Simulation summary

In the lab, KNaNbOF5 (Pna21) shows a volume of 15.75 Å³/atom (153 K, diffraction).
Q: What does SevenNet-l3i5 (machine-learned potential) give for KNaNbOF5 (P4/nmm, tetragonal)?
A: The cell volume per atom is 18 Å³ per atom.

Q: What does PBEsol+SOC give for Fe4Co7Pt3 (P4mm, tetragonal)?
A: The density of states within about 0.4 eV of the Fermi energy is 0.959 states/eV per atom, the largest local magnetic moment (spin contribution) is 2.726 μB and the maximum magnitude of the site-projected orbital moment is 0.091 μB.

Measurements on undoped CdAs2 (I4122) find a band gap of 0.99 eV (300 K, optical absorption).
Task: estimate the PBEsol+SOC result for substitutional iron on the arsenic site (Fe_As) in CdAs2 (I4122, tetragonal) (1 out of 16).
Answer: calculated max. energy gap near E_F 0.285 eV and calculated E_gap (HOMO-LUMO) 0.285 eV

Task: estimate the AM05 result for a neutral aluminum self-interstitial (Al_i) in Pt2NiAl3 (R3m, rhombohedral) (24-atom supercell, referenced to the pure elements) (remark: doubtful: it includes the strain energy of another functional's geometry).
Answer: energy of formation -2.8 eV

Task: estimate the PET-OMat-S (machine-learned potential) result for Nb2V2C3 (C2/m, monoclinic) (remark: without LO-TO splitting).
Answer: highest optical phonon frequency at Γ 689 cm-1

Q: What does r2SCAN+D3(BJ) give for an atomically thin sheet of Zr4S5SeTe2 (Pm, monoclinic) (2L)?
A: The mean nearest-neighbour (NN) spacing is 2.614 Å, the distance between the outermost atomic planes is 9.973 Å and the average layer-to-layer distance is 6.415 Å.

Q: What does DFT-PBEsol give for the (10-10) surface of FeB4 (P63/mmc) (9.9 Å film)?
A: The density of states within about 0.2 eV of the Fermi energy is 0.355 states/eV per atom, the spin polarisation of the electronic states near the Fermi level is 9.31 % and the largest local magnetic moment (spin contribution) is 1.116 μB.

Q: What does DFT-PBEsol give for the (101) surface of AgAl3 (P4/nmm, tetragonal) (11.3 Å thick film) (remark: doubtful)?
A: The density of states within about 0.2 eV of the Fermi energy is 0.372 states/eV per atom.

Q: What does hybrid DFT (HSE06) give for a neutral gold monovacancy (V_Au) (site 2 of 3) in Pd2Au5Ag (Pbam, orthorhombic) (32-atom supercell, referenced to the pure elements) (remark: doubtful: it includes the strain energy of another functional's geometry)?
A: The energy of formation is 1.2 eV.

Experimentally, undoped WO3 (P21/c) has a band gap of 2.75 eV.
Q: What does M08-HX give for substitutional indium on the tungsten site (In_W) in alpha-WO3 (P4/ncc, tetragonal) (1 out of 8) (remark: doubtful: a missing or small moment may come from starting with too little spin, or none)?
A: The calculated max. energy gap near E_F is 2.411 eV, the M_tot per cell is 0.000 μB and the largest local magnetic moment (spin contribution) is 0.332 μB.

Task: estimate the DFT-PBEsol result for a neutral palladium monovacancy (V_Pd) in UPdSn (P63/mmc, hexagonal) (36-atom supercell, referenced to the pure elements).
Answer: energy of formation 1.9 eV

Task: estimate the DFT-PBEsol result for CaRhNiSi2 (I-4m2, tetragonal).
Answer: density of states within about 0.4 eV of the Fermi energy 0.532 states/eV per atom

Q: What does WC give for PtSe (P42/m, tetragonal)?
A: The calculated E_gap (HOMO-LUMO) is 0.000 eV.

Task: estimate the MACE-MPA-0 (machine-learned potential) result for Y2LuScO6 (P-6m2, hexagonal).
Answer: ΔE_f -3.7 eV/atom

Task: estimate the LC-ωPBE result for a neutral zinc monovacancy (V_Zn) in Mg3Cd3Zn2O8 (Amm2, orthorhombic) (32-atom host supercell) (remark: doubtful: the run may have ended in a false, metastable or unconverged electronic or spin state).
Answer: calculated max. energy gap near E_F 1.914 eV, calculated E_gap (HOMO-LUMO) 0.000 eV and largest local magnetic moment (spin contribution) 0.362 μB

Task: estimate the HISS result for the (100) surface of Mn2Co3Al (Cmmm, orthorhombic) (7.9 Å thick film) (remark: doubtful: it includes the strain energy of another functional's geometry).
Answer: surface energy 1.0 J m-2